Calculated properties

Crystal  Space group  Case  Method  Remark  Result  lab value
PbCdSe2  P3m1  -  DFT-PBEsol  -  volume 33 Å³ per atom  -
cubic SrZrO3  Pm-3m  at 5 GPa, started as Pm-3m  DFT-PBE  -  volume 14 Å³ per atom  SrZrO3 (Pnma) at ambient pressure: volume 13.79 Å³/atom (diffraction)
AsTaCl8  P2  -  PBE+D3(BJ)  -  formation energy -1.2 eV per atom  -
Cu3Ti4O12  Im-3  on the lattice of Cu3Sn4O12  r2SCAN+rVV10  -  density of states within about 0.4 eV of the Fermi level 0.329 states/eV per atom  -
TiTa2Si6  C222  -1% uniaxial strain along [010]  DFT-PBE  -  volume 14 Å³ per atom  -
Pb3SnTe4  P4/mmm  -  DFT-PBEsol  doubtful: it includes the strain energy of another functional's geometry  formation energy -0.3 eV per atom  -
hexagonal La2O3  P-3m1  -3% biaxial strain in the (0001) plane  PBE+D3(BJ)  -  hole mass (harmonic mean over directions) 1.290 m_e  -
As  Pm-3m  -  DFT-r2SCAN  -  density of states within about 0.2 eV of the Fermi level 0.380 states/eV per atom; mean Fermi velocity 17.08 10⁵ m/s  -
RuV3O8  Cmmm  -0.5% uniaxial strain along [001]  DFT-PBEsol  -  density of states within about 0.4 eV of the Fermi level 0.549 states/eV per atom; spin polarisation near the Fermi level 40.22 %; largest spin moment on one atom 0.511 μB  -
Cu4Co3Ni  P4/mmm  -  MACE-MPA-0 (machine-learned potential)  -  shear modulus (Hill average) 67.27 GPa; Young's modulus (Hill average) 176.9 GPa; elastic constant C11 288.0 GPa; elastic constant C12 78.00 GPa; elastic constant C13 127.4 GPa; elastic constant C33 197.0 GPa  -
ReSSe  P63mc  at 3 GPa  PBE+D3(BJ)  -  change in volume -4.665 %  -
Sc2InN3  I4/mmm  -  SevenNet-l3i5 (machine-learned potential)  -  elastic constant C44 106.8 GPa; Poisson's ratio (Hill average) 0.256; longitudinal speed of sound in a polycrystal 7.622 km/s; transverse speed of sound in a polycrystal 4.366 km/s; elastic Debye temperature 630.3 K  -
Li3Fe4CdO8  C2/m  -  PBE+U  -  net magnetic moment 0.6 μB per atom  -
VTaNbC3  P3m1  -  vdW-DF  doubtful: it includes the strain energy of another functional's geometry  formation energy -0.6 eV per atom  -
W2MoN3  P3m1  +2% biaxial strain in the (0001) plane  AM05  -  volume 12 Å³ per atom  -
WGeSi  Cm  -0.8% uniaxial strain along [001]  DFT-PBE  -  density of states within about 0.4 eV of the Fermi level 0.193 states/eV per atom  -
ordered Si1.5Sn0.25Ge0.25C  P1  +0.5% biaxial strain in the (001) plane  DFT-PBEsol  doubtful: it relaxed to a cell whose proportions differ from the given one's by over 8%  density of states within about 0.4 eV of the Fermi level 0.204 states/eV per atom; energy relative to the unstrained cell 0.578 meV/atom; mean in-plane stress, positive in tension 1.337 GPa  -
ordered In0.5Ga0.5N  Pmc21  +1.5% uniaxial strain along [010]  HSE06@PBE  -  calculated band gap 1.5 eV  In0.5Ga0.5N (alloy, wurtzite, P63mc): band gap 1.75 eV (film, 295 K, optical absorption)
Rh2CuAl2  P3m1  -  DFT-PBE  -  volume 15 Å³ per atom  -
ordered Hf0.25Ti0.75O2  Immm  +2.25% biaxial strain in the (001) plane  DFT-PBEsol  -  hole mass (harmonic mean over directions) 2.260 m_e; energy relative to the unstrained cell 19.34 meV/atom; mean in-plane stress, positive in tension 12.48 GPa  -
RuCoAl2  P4/mmm  -1.6% biaxial strain in the (001) plane  DFT-PBEsol  -  lowest optical phonon at the zone centre (negative if imaginary) 188.9 cm⁻¹  -
Mo3ReS8  P-6m2  -  GFN1-xTB (tight binding)  doubtful: it relaxed to a cell whose proportions differ from the given one's by over 8%  volume 18 Å³ per atom  -
CaGa5  P-6m2  -  DFT-PBEsol  -  density 5.279 g/cm³; mean distance to the nearest neighbour 2.800 Å; lattice constant a 3.331 Å; mean distance from the Ca site to its 12 nearest neighbours 3.200 Å  -
CuPt-type GaAs0.5Sb0.5  -  -1.5% uniaxial strain along [0001]  DFT (LDA)  -  calculated band gap 0.0 eV  unstrained GaAs0.5Sb0.5 (alloy, F-43m): band gap 0.81 eV